Computed values

## α-PtO2 (P-3m1), start: r²SCAN
GW (G0W0@r2SCAN) results
computed band gap: 2.77 eV
experimental value: PtO2 (P-3m1): band gap 1.3 eV (film, optical)

## MnSiN2 (Pna2_1)
r2SCAN results
computed direct gap Eg^dir: 2.72 eV

## Ni4SnGe2Si (Pm)
r2SCAN results
ΔHf: -0.24 eV per atom

## Cs2O (Pnma)
r2SCAN results
computed band gap: 2.14 eV
experimental value: Cs2O (R-3m): band gap 2.0 eV (approximate)

## LiVO2F (Cc)
r2SCAN+U+rVV10 results
ΔHf: -2.65 eV per atom

## beta-MnS, transition: Néel
r2SCAN+rVV10 fit to orders results
Curie–Weiss temperature ΘCW from exchange parameters fitted to magnetic orderings: -1455 K
width of the magnon spectrum from mapping the energies of magnetic orders onto a spin model: 69 meV
experimental value: Curie-Weiss temperature -982 K (β)

## LiYPtSn (F-43m)
PBE results
ΔHf: -0.92 eV per atom

## Cs3InO3 (C2/m)
r2SCAN results
mean atomic volume: 25.3 Å³ per atom

## BaO2 (Cmcm)
HSE06 results
computed direct gap Eg^dir: 4.35 eV

## Cs3Co2Fe3O10 (P2_12_12)
r2SCAN+U results
maximum on-site magnetic moment: 3.61 μB
magnetization: 0.00 T
energy gain of the FM state over the most stable alternative spin configuration: -494 meV per magnetic atom

## LaBiO2Cl2 (Imma)
r2SCANh results
mean atomic volume: 19.3 Å³ per atom

## IrTeBr (C2/m)
G0W0@r2SCAN (with r2SCAN's spin-orbit coupling added) results
computed lowest direct G₀W₀ quasiparticle gap including SOC: 1.37 eV
computed energy difference between the lowest direct and fundamental quasiparticle gaps (G₀W₀ including spin–orbit coupling): 0.00 eV

## Ti2GaN (P6_3/mmc)
r2SCAN results
computed band gap: 0.00 eV

## GdRh2H3 (R-3m)
r2SCAN results
maximum on-site magnetic moment: 6.98 μB
magnetization: 1.29 T
absolute spin polarisation at the Fermi level: 16 %
energy gain of the FM state over the most stable alternative spin configuration: 1 meV per magnetic atom

## Rb3Y2CrO6 (C2/m)
r2SCAN results
mean atomic volume: 15.6 Å³ per atom

## Cs2Rb3Li2F7 (I4/mmm)
r2SCAN+rVV10 results
mass density: 4.23 g/cm^3
crystal binding energy relative to isolated atoms: 3.94 eV per atom

## Sr2RhNbO6 (P2_1/m)
r2SCAN results
computed band gap: 0.93 eV

## Ba3Sc4F18 (R3), no spin
r2SCAN results
ΔHf: -4.23 eV per atom

## PbIBr (Pnma)
PBE results
ΔHf: -0.77 eV per atom

## Ac2NiTcO6 (P2_1/c)
r2SCAN+U results
ΔHf: -2.76 eV per atom

## Sr2CoTaO6 (Fm-3m)
r2SCAN results
mass density: 7.25 g/cm^3
crystal binding energy relative to isolated atoms: 6.16 eV per atom

## CaCuSn (Pnma)
PBE results
mean atomic volume: 22.5 Å³ per atom

## EuRh3B2H2 (Cmmm)
r2SCAN results
ΔHf: -0.40 eV per atom

## SrSi2 (P-3m1)
PBE results
magnetization M: 0.00 μB/atom

## TmPt2In (Fm-3m)
PBE results
mean atomic volume: 19.2 Å³ per atom

## spinel Ni3Se4, double counting: fixed, kelvin: 600
PBEsol+DMFT at 600 K with a fixed double counting, paramagnetic results
DMFT spectral gap in the paramagnetic state: 0.0 eV
m*/m_band (DMFT): 1.3
electronic specific heat coefficient γ per formula unit from dynamical mean-field theory: 15.3 mJ/(mol K²)
largest dynamically screened local magnetic moment along a single axis in the paramagnetic phase (DMFT): 0.1 μB
largest DMFT instantaneous on-site magnetic moment (z component): 1.09 μB
experimental value: Ni3Se4 (C2/m): band gap 0 eV (metallic, no gap)

## FeOsCl8 (C2/c)
r2SCAN results
maximum on-site magnetic moment: 3.95 μB
magnetization: 0.00 T
energy gain of the FM state over the most stable alternative spin configuration: -23 meV per magnetic atom

## LaNi2B3 (C2/m), no spin
r2SCAN results
mean atomic volume: 12.2 Å³ per atom

## zinc-blende GaSb (F-43m)
r2SCAN+rVV10 results
magnetization M: 0.00 μB/atom

## Eu2Ir9B6 (P6/mmm)
r2SCAN results
mean atomic volume: 14.0 Å³ per atom

## NaBH4 (P42/nmc)
HSE06 results
computed band gap: 7.59 eV

## Li7N2Br (R-3m)
r2SCAN+rVV10 results
magnetization M: 0.00 μB/atom